- Pd3 S2 Te1 [R32, No. 155]: r2SCAN meta-GGA (remark: doubtful: the cell and its end members may not have kept one structure) formation energy referenced to the P63/mmc phases of PdTe and PdS 40.66 meV atom⁻¹
- Ag2 In1 Y3 [P4/mmm, No. 123], (110) surface plane, thickness t = 10.2 Å: HSE06 hybrid DFT electron work function 3.49 eV
- Au3 Bi1 In3 Sb2 [P3m1, No. 156], Pt substituting for Au (next to 4 In and 4 Sb), sublattice concentration 1/12: optB88-vdW (remark: doubtful) N(E) within ~0.4 eV of EF 0.426 states/eV per atom
- As4 Bi1 In8 N2 Sb1 [Cm, No. 8]: DFT (PBEsol) N(E) within ~0.4 eV of EF 0.177 states/eV per atom, formation energy referenced to the P3m1 phases of In₄NAs₂Sb and In₄NAs₂Bi 0.672 meV atom⁻¹
- Co5 Te6, (101̄1) slab, ~11 Å thick, outermost Te replaced by S: N12 electron work function 4.60 eV
- SiC [Amm2]: non-SCC DFTB (tight binding) volume 11.3 Å^3/atom [experiment: SiC (51-layer polytype, R3m): volume = 10.34 Å³/atom (diffraction)]
- Bi1 La2 O2 [I4/mmm, No. 139], Ca substituting for La, sublattice concentration 1/10: DFT (PBEsol) ΔE_sub 1.21 eV
- Bi5 Pt1 Sr8 [I4̄, No. 82], neutral Sr interstitial, periodic cell with 28 atoms: r2SCAN+SOC N(E) within ~0.4 eV of EF 0.129 states/eV per atom
- Co3Sn2S2 [R-3m], neutral S vacancy, 28-atom cell, from the pure elements: DFT (PBEsol) defect formation enthalpy ΔHf 2.64 eV
- Ba2Al [I4/mmm]: r2SCAN+SOC N(E) within ~0.4 eV of EF 0.840 states/eV per atom
- Fe1 H6 Mg1 Rb2 [P3̄m1, No. 164], (112̄0) surface plane, thickness t = 6.0 Å: r2SCAN meta-GGA EA 1.19 eV
- Al2 La1 Y1 [P4/mmm, No. 123], (110) surface plane, thickness t = 5.2 Å: DFT (PBEsol) electron work function 2.92 eV
- Ge2 La2 Sc1 [P4/mbm, No. 127], (100) surface plane, thickness t = 14.9 Å: BEEF-vdW (remark: doubtful: it includes the strain energy of another functional's geometry) surface formation energy 1.24 J/m^2
- Al1 As1 Ga1 Sb1 [Cm, No. 8], (010) surface plane, thickness t = 10.6 Å: DFT-LDA (remark: doubtful: it includes the strain energy of another functional's geometry) surface formation energy 0.57 J/m^2
- Mg4ZrZn5 [P4/mmm], (110) surface, 9.1 Å film: DFT (PBEsol) electron work function 3.83 eV
- KTl2F7 [Cmmm]: r2SCAN meta-GGA electron effective mass m* 0.44 m_0
- Ca2Cu3Ga [P63/mmc], (10-10) surface, 4.6 Å film: r2SCAN meta-GGA electron work function 2.65 eV
- sellaite (MgF₂), (101) surface plane, thickness t = 12.8 Å: HSE12 calculated Eg (direct) 8.844 eV [experiment: bulk MgF2 (P42/mnm): band gap = 12.2 eV]
- Al3 Ge2 Pt1 Y3 [P6̄2m, No. 189], (101̄0) surface plane, thickness t = 18.0 Å: DFT (PBEsol) electron work function 2.98 eV
- Co3 Ru1 [P3̄m1, No. 164], (101̄0) surface plane, thickness t = 4.4 Å: HSE06 hybrid DFT calculated E_gap 0.00 eV
- TaW [P-1], Zr substituting for Ta (site 3 of 4), 1 in 16: DFT (PBEsol) ΔE_sub 0.71 eV
- Ag12SnGeS2O16 [I-4m2]: r2SCAN meta-GGA density ρ 6.587 g cm⁻³, ⟨dNN⟩ 1.888 Å, lattice parameter a 7.027 Å, unit-cell parameter c 18.44 Å, mean nearest-neighbour (NN) distance of germanium for a coordination number of 4 1.767 Å, mean nearest-neighbour (NN) distance of tin for a coordination number of 4 1.964 Å
- Pb1 S2 Sn1 [R3̄m, No. 166], neutral Pb antisite on the S site (next to 6 Pb), 32-atom supercell, referenced to the pure elements: DFT (PBEsol) defect formation enthalpy ΔHf 3.14 eV
- Rh4 Sc2 Sn1 Zn1 [R3̄m, No. 166], Li substituting for Zn, sublattice concentration 1/4: r2SCAN meta-GGA ΔE_sub 0.75 eV